First-principles data

Formula & Symmetry & System & measured & Method & Result \\
\hline
BaLaCuTe₃ & Cmcm & - & - & hybrid DFT (HSE06) & computed energy band gap 1.36 eV \\
Tl₂MnPdF₆ & P4/mmm & - & - & r2SCAN+U & volume 15.6 Å³/atom \\
PbSc2Se4 & Cmcm & - & - & r2SCAN+rVV10 & volume 24.4 Å³/atom \\
CsCu₄O₄ & P6̄m2 & - & - & the learned potential PET-MAD, at its own relaxed structure and not DFT's & relaxed volume (MLIP only) 16.25 Å³/atom; energy of formation from structural optimisation using only a machine-learning force field -0.659 eV/atom; MLIP hull distance at the MLIP-optimized geometry 189 meV/atom \\
FrCrF₄ & P6̄2m & - & - & r2SCAN+U+rVV10 & largest site-resolved magnetic moment 2.35 μ_B; saturation magnetization 0.00 T; energy by which FM order is favored over the best competing order -17 meV per magnetic atom \\
Rb₂TlGaTe₄ & C2/c & - & - & DFT (r2SCAN) & volume 40.8 Å³/atom \\
Rh₂PdH₅ & P3m1 & - & - & DFT (r2SCAN) & net magnetization 0.00 Bohr magnetons per atom \\
NaYB8 & Cmmm & - & - & DFT (r2SCAN) & contribution of boron p states to the DOS at the Fermi energy 0.079 per eV per atom of any kind \\
Cs₂KAgTe & Cmc2₁ & - & - & DFT (PBE) & ρ 3.34 g/cm3; E_compound − E_competing phases 106 meV/atom; cohesive energy E_c 1.97 eV/atom \\
DyAg2In & Fm-3m & - & - & DFT (PBE) & bulk elastic modulus 78 GPa \\
KNa2AuO2 & Pnnm & - & - & DFT (r2SCAN) & r2SCAN high-frequency relative permittivity 3.38 \\
Lu₅IrSb₂ & I4/mcm & - & - & DFT (r2SCAN) & volume 25.1 Å³/atom \\
RbKCr₂Se₂ & P4mm & - & - & DFT (r2SCAN) & net magnetization 0.00 Bohr magnetons per atom \\
NaBaVS4 & I-4 & - & - & DFT (PBE) & E_form -1.28 eV/atom \\
dolomite-type SrMg(CO₃)₂ & - & - & - & hybrid DFT (HSE06) & computed smallest direct band-gap energy E_g,dir 7.27 eV \\
Rb₄Fe₃Cl₁₂ & I4/mmm & - & - & r2SCAN+U+rVV10 fit to orders, mean field & T_N^MF (total-energy mapping) 598 K \\
ordered In₀.₅Al₀.₅N & Pmc2₁ & - & In0.5Al0.5N (alloy, wurtzite, P63mc): optical gap = 2.56 eV (film, sputtered on sapphire, degenerate n-type 10^20-10^21 cm-3, Burstein-Moss shifted) & hybrid DFT (HSE06) & computed smallest direct band-gap energy E_g,dir 2.54 eV \\
tetragonal gamma-LiAlO₂ & - & - & volume = 10.43 Å³/atom (345 K, diffraction) & hybrid DFT (HSE06) & volume 10.4 Å³/atom \\
thortveitite-type Mg2As2O7 & C2/m & - & volume = 11.77 Å³/atom (diffraction) & r2SCAN+U & volume 11.8 Å³/atom \\
RbAgHgTe2 & Pnma & - & - & r2SCAN+rVV10 & computed energy band gap 0.23 eV \\
CoFeF₆ & P4/mmm & - & - & r2SCAN+U & volume 14.0 Å³/atom \\
Np₂O₂Te & I4/mmm & - & - & DFT (PBE) & ρ 10.74 g/cm3; E_compound − E_competing phases -67 meV/atom; cohesive energy E_c 6.03 eV/atom; density of states at the Fermi energy 2.01 per eV per atom \\
Li7Zn2F11 & P1 & - & - & DFT (r2SCAN) & volume 9.4 Å³/atom \\
HfFe₆Be₆ & C2/m & - & - & DFT (r2SCAN) & net magnetization 0.88 Bohr magnetons per atom \\
lanthanum orthoferrite (LaFeO₃) & - & transition: Néel & - & r2SCAN+U fit to orders, mean field & T_N^MF (total-energy mapping) 888 K \\
Tl₂CdF₄ & Pnnm & - & - & DFT (r2SCAN) & volume 19.8 Å³/atom \\
RhOCl₂ & P4₂/mcm & - & - & r2SCAN+rVV10 & ρ 4.16 g/cm3; E_compound − E_competing phases 213 meV/atom; cohesive energy E_c 3.49 eV/atom; density of states at the Fermi energy 0.25 per eV per atom \\
TiAuIn & F4̄3m & - & - & DFT (r2SCAN) & E_form -0.38 eV/atom \\
RbFeMo₂O₈ & P3̄m1 & - & - & hybrid DFT (HSE06) & computed energy band gap 3.89 eV \\
PdHfSe₂ & P3̄m1 & - & - & HSEsol & computed energy band gap 0.00 eV \\
La₄Gd₂Pb₂C & I4/mmm & - & - & r2SCAN+rVV10 & ρ 8.38 g/cm3; E_compound − E_competing phases 33 meV/atom; cohesive energy E_c 4.92 eV/atom; density of states at the Fermi energy 0.61 per eV per atom \\
K₃AgSnS₄ & P2/c & - & - & DFT (r2SCAN) & net magnetization 0.00 Bohr magnetons per atom \\